DFT-r2SCAN run on Li8PtO6 (R-3) finished: shear modulus μ = 68 GPa, modulus of elasticity = 168 GPa
DFT-r2SCAN run on Fe3NiP2 (P-62m) finished: shear modulus μ = 98 GPa, modulus of elasticity = 249 GPa
DFT-r2SCAN run on Fe5Pd7 (P4/mmm, No. 123) finished: shear modulus μ = 66 GPa, modulus of elasticity = 177 GPa
DFT-r2SCAN run on CsAsCl4 (P21, No. 4) finished: shear modulus μ = 3 GPa, modulus of elasticity = 8 GPa
r²SCAN+U run on PdCr2O6 (P42/mnm, No. 136) finished: shear modulus μ = 98 GPa, modulus of elasticity = 258 GPa
DFT-r2SCAN run on shandite-type Ni3Sn2S2 finished: shear modulus μ = 40 GPa, modulus of elasticity = 103 GPa
DFT-r2SCAN run on AgCd3 (P-6m2, No. 187) finished: shear modulus μ = 25 GPa, modulus of elasticity = 67 GPa
r²SCAN+U+rVV10 run on chervetite (Pb2V2O7) finished: shear modulus μ = 23 GPa, modulus of elasticity = 60 GPa
DFT-r2SCAN run on Sr2GeO4 (P-3m1, No. 164) finished: shear modulus μ = 34 GPa, modulus of elasticity = 88 GPa
DFT-r2SCAN run on KRuO4 (I41/a, No. 88) finished: shear modulus μ = 12 GPa, modulus of elasticity = 31 GPa
DFT-r2SCAN run on chalcopyrite CuAlS2 finished: shear modulus μ = 39 GPa, modulus of elasticity = 101 GPa
DFT-r2SCAN run on Ti4AlC3 (P63/mmc, No. 194) finished: shear modulus μ = 149 GPa, modulus of elasticity = 352 GPa
DFT-r2SCAN run on pyrochlore iridate Y2Ir2O7, non-spin-polarized finished: shear modulus μ = 84.2 GPa, modulus of elasticity = 224 GPa
r²SCAN+rVV10 run on NaAlSiO4 (Pca21, No. 29) finished: shear modulus μ = 37 GPa, modulus of elasticity = 93 GPa [expt.: NaAlSiO4 (nepheline, P63): shear modulus = 28.2 GPa (natural mineral, Southeast Tuva), Young's modulus = 70.1 GPa (natural mineral, Southeast Tuva)]
DFT-r2SCAN run on AlB2-type MgB2 (P6/mmm, No. 191) finished: shear modulus μ = 128 GPa, modulus of elasticity = 300 GPa [expt.: shear modulus = 115.6 GPa (polycrystal, 295 K, resonant ultrasound spectroscopy), Young's modulus = 385 GPa (single crystal, 60 mN load, inclusion grains in sintered sample, nanoindentation)]
DFT-r2SCAN run on GeSi2O6 (C2, No. 5) finished: shear modulus μ = 38 GPa, modulus of elasticity = 88 GPa